monoclinic Pb4Sn2S3Se3 (space group Cm, no. 8), (100) plane strained biaxially by -0.5% by PET-OMAD-S (machine-learned potential) => E_strain 0.228 meV per atom, ⟨σ_∥⟩ (tension positive) -0.270 GPa
C14H12Ag2F6N4O4 (space group P-1) by r²SCAN+D3(BJ) => ΔH_f -0.59 eV atom⁻¹
monoclinic indium fluoride In2F3 (space group C2/m, no. 12), (001) plane strained biaxially by +1.5% by HSE06+BSE => E_B of the lowest-lying direct exciton 0.557 eV, E_X (lowest bright state) 2.398 eV
87R-carborundum (space group R3m, no. 160), (0001) plane strained biaxially by +2.4% by hybrid DFT (HSE06) => (0001) out-of-plane strain -0.455 %
monoclinic S (elemental sulfur) (space group P2_1/c, no. 14), (010) in-plane biaxial strain of +2%, no out-of-plane cell relaxation by r²SCAN+D3(BJ) (remark: doubtful) => hole effective mass m_h* harmonically averaged over directions 1.709 m_0
SnAsO4F (space group C2/m) by vdW-DF2 => calculated smallest valence-to-conduction band gap at the same k-point 2.120 eV
spinel CdCr2S4 (space group Fd-3m) by DFT (r2SCAN) => magnetization M 0.86 μ_B/atom; vs experiment: saturation moment per atom 0.8571 μB
monoclinic lead sulfide Pb2S3 (space group P2_1/c, no. 14) by DFT-PBEsol => density of states within about 0.4 eV of the Fermi energy 0.293 states/eV per atom